Calculated properties

α-Bi2SeO5 | MACE-MPA-0+D3(BJ) (machine-learned potential) | cell volume per atom 16 A^3/atom; vs measured: volume = 15.91 Å³/atom (293 K, diffraction)
orthorhombic AlInS2Se (space group Cmc21, no. 36), (010) biaxial strain, ε = +3% | HSE06+D3 | lattice parameter a 3.954 Å | lattice constant b 19.39 Å | c-axis lattice parameter 6.370 Å | crystal density 3.875 g cm⁻³ | average nearest-neighbour interatomic distance 2.355 Å | shortest Al nearest-neighbour distance 2.240 Å
tetragonal RhSc2Mg (space group P4/mmm, no. 123) | mBEEF | ΔHf -0.6 eV per atom
orthorhombic Pt4RhCuTi6 (space group Pmmm, no. 47) | r2SCAN meta-GGA | near-Fermi-level density of states (DOS, window half-width ≈ 0.4 eV) 0.998 states/eV per atom | E − E(I4/mmm ordering) -2.014 meV atom⁻¹
tetragonal Ni4PdPtFe2 (space group P4/mmm, no. 123) | DFT-LDA | total magnetic moment per atom 1.1 μB/atom
orthorhombic CuRb2Po2 (space group Ibam, no. 72) | r2SCAN meta-GGA | d_max from Po to its first coordination shell 2.713 Å
cubic MnCaF6 (space group Fm-3m, no. 225) | SCAN | highest spin moment of any atom 2.693 Bohr magnetons
cubic Co2LiSi (space group Fm-3m, no. 225) | DFT (PBEsol) | cell volume per atom 10 A^3/atom